DFT results

Task: estimate the r2SCAN result for CsTaN2 (No. 122).
Answer: computed band gap 2.6 eV
Experiment gives CsTaN2 (Fd-3m) a band gap of 2.2 eV (powder, diffuse reflectance).

Q: What does HSE06 give for LiGdO2 (No. 62)?
A: The computed least direct gap is 5.98 eV and the density is 6.30 g/cm³.

Q: What does r2SCAN give for K6TcAs4 (No. 186)?
A: The volume is 34 Å³ per atom.

Task: estimate the r2SCAN result for HgB2S4 (No. 82).
Answer: volume 17 Å³ per atom

Q: What does r2SCAN give for HoMgPd (No. 189)?
A: The volume is 21 Å³ per atom.

Task: estimate the HSE06 result for α-GeSe.
Answer: computed least direct gap 0.34 eV
Measurements on GeSe (Pnma) find a smallest direct gap of 1.15 eV (single crystal, room-temperature absorption).

Q: What does r2SCAN give for CdGeO3 ilmenite?
A: The magnetic moment is 0.0 μB per atom.

Q: What does r2SCAN+U+rVV10 give for CdMnWI7 (No. 12)?
A: The volume is 36 Å³ per atom.

Q: What does r2SCAN+rVV10 give for KOsO4Cl (F-43m)?
A: The density is 4.43 g/cm³, the energy above competing phases is 37 meV/atom and the cohesive energy is 4.52 eV/atom.

Task: estimate the HSE06 result for Al3BO6 (P-1).
Answer: computed band gap 7.6 eV

Task: estimate the r2SCAN result for Eu2SiO4 (No. 11).
Answer: density 6.44 g/cm³ and cohesive energy 6.07 eV/atom
As measured, Eu2SiO4 (monoclinic, P21/c) has a density of 6.67 g/cm³ (single crystal, 293 K).

Q: What does r2SCAN+rVV10 give for ordered KW1.5Mo1.5Se3 (No. 6)?
A: The volume is 23 Å³ per atom.